{"formula": "orthorhombic Be4CdS2Se3", "sg": "Imm2", "xc": "r2SCAN+rVV10", "theoretical smallest direct gap [eV]": 2.696}
{"formula": "orthorhombic Ca2MnSe3", "sg": "Cmcm", "case": "magnetic moments reversed on every other (001) plane", "xc": "DFT-HSE06", "theoretical smallest direct gap [eV]": 2.766, "largest spin moment on one atom [μB]": 4.389}
{"formula": "triclinic CsLi2O4RbSn", "sg": "P-1", "xc": "DFT-r2SCAN", "theoretical smallest direct gap [eV]": 3.448}
{"formula": "InGaAl5P7", "sg": "R3m", "case": "+1% biaxial strain in the (0001) plane", "xc": "revPBE0", "theoretical smallest direct gap [eV]": 2.997, "energy relative to the unstrained cell [meV/atom]": 2.489, "mean in-plane stress, positive in tension [GPa]": 1.837}
{"formula": "Ba3ZnN2O", "sg": "P4/mmm", "xc": "DFT-PBEsol", "theoretical smallest direct gap [eV]": 0.339}
{"formula": "tetragonal AsMgOY", "sg": "P4/nmm", "xc": "DFT-r2SCAN", "theoretical smallest direct gap [eV]": 1.688}
{"formula": "rhombohedral Ga2STe", "sg": "R3m", "case": "uniaxial strain ∥ [1-100]: -3%", "xc": "sX-LDA", "theoretical smallest direct gap [eV]": 0.880}
{"formula": "Cd2SnS2Te", "sg": "P3m1", "case": "on the lattice of Pb2SnS2Te", "xc": "DFT-HSE06", "remark": "doubtful: a control may not isolate what it is meant to, or may not be quite as described", "theoretical smallest direct gap [eV]": 0.540}
{"formula": "hexagonal La2O4RbTl", "sg": "P-6m2", "case": "fixed CsRbLa2O4 cell", "xc": "GW (G0W0@r2SCAN)", "theoretical smallest direct gap [eV]": 2.999}
{"formula": "monoclinic C6H18BGaO", "sg": "P21/c", "case": "1 GPa", "xc": "optB88-vdW", "theoretical smallest direct gap [eV]": 5.722}
{"formula": "rhombohedral CsLuO2", "sg": "R-3m", "xc": "DFT-HSE06", "theoretical smallest direct gap [eV]": 4.114}
{"formula": "monoclinic lanthanum pyrosilicate", "sg": "C2/m", "xc": "HSE12", "theoretical smallest direct gap [eV]": 6.828}
{"formula": "Cu4InGaAl2S8", "sg": "Amm2", "xc": "PBE0-1/3", "theoretical smallest direct gap [eV]": 3.363}
{"formula": "rhombohedral BaCaO12Sr2Ti2Zr2", "sg": "R3m", "xc": "DFT-HSE06", "theoretical smallest direct gap [eV]": 4.058}
{"formula": "monoclinic Ga3In2P5", "sg": "Cm", "case": "uniaxial strain ∥ [010]: +2.4%", "xc": "GLLB-SC", "theoretical smallest direct gap [eV]": 1.973, "experiment": "Ga0.6In0.4P (alloy, F-43m): band gap 1.85 eV (approximate; 30-35 nm film made by In ion implantation of GaP(111) and annealing)"}
{"formula": "monoclinic C4H6S", "sg": "C2/c", "xc": "HSE06+D3(BJ)", "theoretical smallest direct gap [eV]": 3.099}
{"formula": "orthorhombic barium silicide", "sg": "Pnma", "xc": "TASK", "theoretical smallest direct gap [eV]": 1.581, "experiment": "BaSi2 (Pnma): smallest direct gap 1.39 eV (film, 500 nm, 295 K, direct absorption edge from photocurrent spectrum)"}
{"formula": "monoclinic FePSe", "sg": "P21/c", "case": "uniaxial strain ∥ [001]: -0.75%", "xc": "GAM", "theoretical smallest direct gap [eV]": 0.600}
{"formula": "PdS6Br2", "sg": "P-1", "case": "-1% uniaxial strain along [001]", "xc": "r2SCAN+rVV10", "theoretical smallest direct gap [eV]": 1.207}
{"formula": "β-indium(II) selenide", "sg": "P63/mmc", "case": "uniaxial ε_[0001] = +2%, ε⊥ = 0", "xc": "HSE06+D3", "theoretical smallest direct gap [eV]": 1.389, "experiment": "unstrained InSe (P63/mmc): band gap 1.34 eV (12 K, photoluminescence)"}
{"formula": "tetragonal Ac2HfN2S2", "sg": "I4/mmm", "xc": "revPBE0", "theoretical smallest direct gap [eV]": 2.806, "median energy of the optical transitions [eV]": 7.887}
{"formula": "monoclinic CrO12W3", "sg": "Cm", "case": "10 GPa", "xc": "rSCAN", "theoretical smallest direct gap [eV]": 1.413}
{"formula": "orthorhombic ethanedinitrile", "sg": "Pbca", "xc": "DFT (LDA)", "theoretical smallest direct gap [eV]": 4.787}
{"formula": "alpha-Ga2O3", "sg": "R-3c", "case": "-1.2% biaxial strain in the (10-10) plane", "xc": "DFT-HSE06", "theoretical smallest direct gap [eV]": 4.979, "energy relative to the unstrained cell [meV/atom]": 3.678, "mean in-plane stress, positive in tension [GPa]": -4.853, "experiment": "unstrained Ga2O3 (α (corundum), R-3c): smallest direct gap 5.3 eV"}